{"formula": "fluorite-type NiSi₂", "case": "sheared by +3.6% between the [001] and [110] axes", "xc": "GFN1-xTB (tight binding)", "elastic strain energy [meV per atom]": 1.380, "stress in shear [GPa]": 0.649}
{"formula": "Ge2Bi2Te5", "sg": "R3m", "xc": "SCAN", "calculated band-gap energy [eV]": 0.26}
{"formula": "HfO₂", "sg": "Pca2₁", "case": "uniaxial strain ε = +1% along [100]", "xc": "PBE", "cell length a [Å]": 5.320, "lattice parameter b [Å]": 5.034, "cell parameter along the c axis [Å]": 5.072, "density [g/cc]": 10.29, "⟨dNN⟩ [Å]": 2.065, "distance from hafnium to the closest atom in its first coordination shell [Å]": 2.038, "expt.": "unstrained HfO2 (phase not stated): density 10.108 g/cm³ (X-ray diffraction)"}
{"formula": "WZ InP", "xc": "PET-OMAD-S (machine-learned potential)", "remark": "without LO-TO splitting", "maximum zone-center phonon frequency (no LO-TO splitting) [cm⁻¹]": 320, "expt.": "InP (zinc blende, F-43m): highest zone-centre phonon 305 cm⁻¹ (single crystal, 300 K, Raman scattering)"}
{"formula": "TiSn₂S₆", "case": "2D sheet", "xc": "r²SCAN+rVV10", "electron affinity [eV]": 5.79}
{"formula": "NaBi₂", "sg": "Fd-3m", "xc": "rSCAN", "remark": "doubtful", "electronic density of states near the Fermi level (within about 0.2 eV) [states/eV per atom]": 0.576}
{"formula": "NaLiMn2O4", "sg": "Imma", "xc": "PBE+U", "cell length a [Å]": 6.115, "lattice parameter b [Å]": 8.665, "cell parameter along the c axis [Å]": 6.165}
{"formula": "Bi₆Te₅Se", "sg": "P3m1", "case": "uniaxial strain ε = +2% along [1-100]", "xc": "PBE+D3(BJ)", "remark": "doubtful: the gap is so narrow that the bands may be crossed or inverted", "calculated smallest direct gap [eV]": 0.094}
{"formula": "Sn3GeSi2N8", "sg": "Pm", "case": "at 4 GPa", "xc": "LDA", "me* [m_0]": 0.30}
{"formula": "Zn₂Ga₂Se₅", "sg": "P-3m1", "xc": "LDA", "electronic density of states near the Fermi level (within about 0.2 eV) [states/eV per atom]": 0.238}
{"formula": "ε-CoSi", "case": "(111)-plane biaxial strain: +1.5%", "xc": "PBE", "mean atomic volume [Å³ per atom]": 11.1}
{"formula": "Hf₃Ge₃N₈", "sg": "R3", "xc": "PBE", "me* [m_0]": 0.33}